Simulation summary

According to DFT-PBE, the (110) half-Heusler BiPtLu surface (4.6 Å film) (remark: doubtful) has a density of states within about 0.2 eV of the Fermi level of 0.183 states/eV per atom.
At the PW91 level, a neutral vacant Ni site (Va_Ni) (site 1 of 2) in Ni3CoSi8 (C2/m) (36-atom cell) shows a density of states within about 0.4 eV of the Fermi level of 0.269 states/eV per atom.
According to DFT (LDA), the (110) Ga2CrMn surface (Fm-3m) (6.2 Å film) has a magnetic moment of 1.2 μB/atom.
According to DFT (LDA), the (110) Si2CGe surface (I-42d) (8.8 Å film) has an ionization potential of 5.0 eV.
At the r²SCAN+rVV10 level, a (001)-oriented film of SiO2 (about 7 Å thick, with Se for the outermost O) shows an ionization potential of 6.8 eV.
At the DFT-PBEsol level, a (001)-oriented film of IrO2 (about 10 Å thick) shows a density of states within about 0.2 eV of the Fermi level of 0.653 states/eV per atom.
At the DFT-PBE level, SrCuSb (P63/mmc) (remark: doubtful) shows a density of states within about 0.4 eV of the Fermi level of 0.124 states/eV per atom.
According to MACE-MPA-0 (machine-learned potential), the (11-20) Sn2AuIrZr2 surface (R3m) (4.5 Å film) has a surface energy of 1.3 J/m2.
At the DFT-PBE level, a neutral Mg vacancy in Mg2HgZnO4 (Amm2) (32-atom cell) shows a net spin moment of the cell of 2 μB and a largest spin moment on one atom of 0.300 μB.
At the DFT-PBE level, a neutral Co-on-V antisite in VCoSi (F-43m) (24-atom cell, from the pure elements) shows a formation energy of 2.3 eV.
According to DFT-PBE, an Al substitutional on Mn (Al_Mn) in a sheet of Bi2MnTe4 (1 in 4) has a substitution energy of -0.3 eV.
At the DFT-r2SCAN level, Ta3SbN4O4 (Cm) shows a volume of 14 Å³/atom.
At the DFT (LDA) level, a 2D slab of Sb2SeTe2 (Cm) (2 layers) (remark: doubtful) shows an electron affinity of 4.9 eV.
Experiment gives the (110) surface of ZnS (F-43m) an electron affinity of 3.8 eV ((110) face, photoemission ionisation energy minus band gap). At the revPBE+D3 level, the (110) zincblende ZnS surface (F-43m) (7.7 Å film) shows an electron affinity of 3.5 eV.
At the DFT-PBEsol level, TaNb (Cmmm) shows a volume of 18 Å³/atom.
According to DFT-r2SCAN, Ge3Si7C2 (Cm) has a mean distance from Ge to its nearest neighbour of 2.130 Å.
According to HSEsol, the (010) surface of SnGe2Se3 (Cm) (6.0 Å film) has a theoretical band gap of 1.0 eV.
According to MS2, ordered ScTa0.5Nb0.5O4 (C222) (remark: doubtful) has an electron effective mass of 0.50 m_e.
According to DFT-PBE, a neutral Zr-on-Hf antisite defect (Zr_Hf) (next to 2 S and 4 Se) in a sheet of ZrHf2S3Se3 (27-atom cell) has an electron affinity of 5.1 eV.
According to DFT-r2SCAN, the (100) RbO surface (Immm) (10.4 Å film) has a surface energy of 0.5 J/m2.
According to DFT-PBE, a neutral vacant Hf site (Va_Hf) in ordered Hf0.5Zr0.5C (P4/mmm) (32-atom cell, from the pure elements) has a formation energy of 9.0 eV.
At the DFT-PBE level, the (100) surface of NiCu6 (C2/m) (8.4 Å film) shows a density of states within about 0.2 eV of the Fermi level of 0.443 states/eV per atom.
At the SevenNet-0 (machine-learned potential) level, TiVSi4 (F222) (remark: without LO-TO splitting) shows a highest zone-center phonon of 349 cm-1.
At the PBE0@PBE level, a sheet of WMoO6 (Pmc21) (1 layer) (remark: doubtful) shows an ionization potential of 10.3 eV.
At the PBE+D3(BJ) level, Zn3CdSe4 (I-42m) shows a shear modulus (Hill average) of 18.18 GPa and a Young's modulus (Hill average) of 45.26 GPa.
According to PBE+D3(BJ), Na2ClF (P4/mmm) (remark: doubtful: it includes the strain energy of another functional's geometry) has a formation energy of -2.3 eV/atom.
According to DFT-PBEsol, the (11-20) surface of Mg2CdZnO4 (P3m1) (5.0 Å film) has an electron affinity of 3.8 eV.
Experiment gives bulk C (diamond, Fd-3m) a smallest direct gap of 7.02 eV (single crystal, 295 K, type IIb, optical). According to SCC-DFTB+LJ (tight binding), a (10-10) slab of hexagonal diamond (C) (4.3 Å film, hydrogen-capped) has a theoretical smallest direct gap of 7.812 eV.
At the DFT-PBEsol level, ordered Sn0.5Ge0.5O2 (I-4m2) shows a volume of 12 Å³/atom.
At the DFT-PBEsol level, MnFeAl2Sn2 (P-4m2) shows a density of states within about 0.2 eV of the Fermi level of 0.741 states/eV per atom, a spin polarisation near the Fermi level of -56.31 % and a largest spin moment on one atom of 2.041 μB.
At the MEAM (force field) level, CoFe2Mn2 (Cm) shows a volume of 12 Å³/atom.
At the DFT-PBEsol level, a Ga substitutional on Fe (Ga_Fe) (site 1 of 2) in NiFe3O4 (Pmmm) (under +1% of biaxial strain in the (001) plane ({110} on the underlying cubic axes), 8.33% Ga) (remark: doubtful) shows a density of states within about 0.4 eV of the Fermi level of 0.906 states/eV per atom and a spin polarisation near the Fermi level of -65.62 %.